Formula, Space group, Case, Theory, Result, expt.
HfLi2P2, "P-3m1, #164", "temperature: 300, grain: 50", "Boltzmann equation in PET-MAD, on a structure that the potential relaxed and DFT didn't", "mean width of the phonons, as a share of their frequency, at 300 K by the Boltzmann equation in a learned potential 1.26 %; share of the lattice thermal conductivity that is tunnelling between modes at 300 K by the Boltzmann equation in a learned potential 1.42 %; share of the heat-carrying phonons' scattering that is by four-phonon collisions at 300 K by the Boltzmann equation in a learned potential 5.9 %; free path beyond which half of the heat is carried at 300 K by the Boltzmann equation in a learned potential 69.7 nm", -
SnY2S5, "Imm2, #44", -, r2SCAN, bulk modulus 43 GPa, -
TiCdCs2O4, "I-4, #82", -, r2SCAN, theoretical least direct gap 4.01 eV, -
delafossite AlCuO2, "R-3m, #166", -, DD-RSH-CAM with spin-orbit coupling, theoretical band gap 4.33 eV, -
Ti4Be5Si3, P2/m, -, r2SCAN, shear modulus 151 GPa; Young's modulus 341 GPa, -
Zr7Sc20N26, "R-3m, #166", -, r2SCAN, energy above competing phases 12 meV/atom; states at Fermi level 0.16 per eV per atom, -
Sc5Se6, "C2/m, #12", -, r2SCAN, net moment 0.00 μB per atom, -
Ag2Li4Te3, "P-3m1, #164", (0001) facet, r²SCAN+D4, surface energy 0.31 J/m², -
AlSiCN, "Pmc21, #26", -, r2SCAN, density 3.24 g/cm³; energy above competing phases 20 meV/atom; cohesive energy 6.11 eV/atom, -
MgTe8, "C2, #5", -, HSE06, theoretical least direct gap 1.15 eV, -
AlGaO3, "R3c, #161", -, "r²SCAN, averaged at 300 K, over all directions", mean hole mass 2.06 mₑ, -
rhombohedral GeTe, -, -, "Boltzmann transport at a constant relaxation time (r²SCAN's bands fitted to HSE06's, with spin-orbit coupling)", complexity factor with 10²¹ holes per cm³ at 600 K 10.6, -
Nb5Ta2Hf, "P4/mmm, #123", -, r2SCAN, resistivity at 300 K of a square wire 8 nm wide in r2SCAN 43.4 μΩ cm, -
Si16BC14N, "Pmm2, #25", "temperature: 300, grain: 20", Boltzmann equation in r²SCAN, "mean lattice thermal conductivity at 300 K by the Boltzmann equation in r2SCAN 266.11 W/(m K); lattice thermal conductivity in its worst direction at 300 K by the Boltzmann equation in r2SCAN 255.69 W/(m K); ratio of the best direction's lattice thermal conductivity to the worst's at 300 K by the Boltzmann equation in r2SCAN 1.06; mean width of the phonons, as a share of their frequency, at 300 K by the Boltzmann equation in r2SCAN 0.16 %; mean lattice thermal conductivity in r2SCAN at 300 K in grains of 20 nm 25.6 W/(m K)", -
MgSi10C10, "P3m1, #156", -, HSE06, volume 10.7 Å³ per atom, -
Mo2W2V, "C2/m, #12", -, r2SCAN, net moment 0.00 μB per atom, -
KNbWO6, P2, -, r²SCAN+U, net moment 0.00 μB per atom, -
Na12Sr2CaC9N18, "P-3m1, #164", -, r2SCAN, volume 14.1 Å³ per atom, -
RhScLiH6, "F-43m, #216", -, r2SCAN, net moment 0.00 μB per atom, -
CaAg2Si2, P4/nmm, (112) surface, r2SCAN, work function 4.15 eV, -
Au5Cu9, "R-3m, #166", (10-11) facet, r2SCAN, work function 4.72 eV, -
ordered Ge0.75Si0.25O2, "P21/c, #14", (101) facet, r2SCAN, surface energy 1.19 J/m², -
Pt4La3Li4, "Immm, #71", (015) facet, r2SCAN, surface energy 0.87 J/m², -
HgLa2O4, "P-3m1, #164", -, DD-r²SCANH with spin-orbit coupling, excess of the least direct gap over the band gap by DD-r2SCANH 0.30 eV, -
Mn2Si, "P-62m, #189", -, r2SCAN, volume 13.0 Å³ per atom, -
Ga2CuCo8Ta9Ge7, "I-4m2, #119", -, HSE06, theoretical band gap 0.63 eV, -
Cd2HgAu, "I4/mmm, #139", (110) facet, r2SCAN, surface energy 0.35 J/m², -
W3Tl2Te7I6, "P31m, #157", -, r²SCAN+rVV10, theoretical least direct gap 0.89 eV, -
Mg3N2, "Pbcn, #60", -, DD-r²SCANH, theoretical band gap 3.24 eV, Mg3N2 (Ia-3): band gap = 2.8 eV
AlBe2, "P63/mmc, #194", -, r2SCAN, logarithmic mean energy of the phonons that couple 37.1 meV; London penetration depth without defects in r2SCAN 38 nm; coherence length without defects in r2SCAN 95 nm; spread of the superconducting gap over the Fermi surface in r2SCAN 22 %; product of λ and the phonons' mean square energy in r2SCAN 1251 meV², -
Re6Ba4O19, "I23, #197", -, "a learned potential, quasi-harmonic to first order, on a structure that the potential relaxed and DFT didn't", mean linear thermal expansion at 300 K by a learned potential 5.6 10⁻⁶/K; mean linear thermal expansion from 300 to 1000 K by a learned potential 6.6 10⁻⁶/K; mean Grüneisen parameter at 300 K by a learned potential 0.95; thermal pressure coefficient at 300 K by a learned potential 2.15 MPa/K; thermal expansion along a at 300 K by a learned potential 5.6 10⁻⁶/K; thermal expansion along b at 300 K by a learned potential 5.6 10⁻⁶/K, -
CoNiBe2, Fm-3m, -, PBEsol, resistivity at 300 K 3.7 μΩ cm, -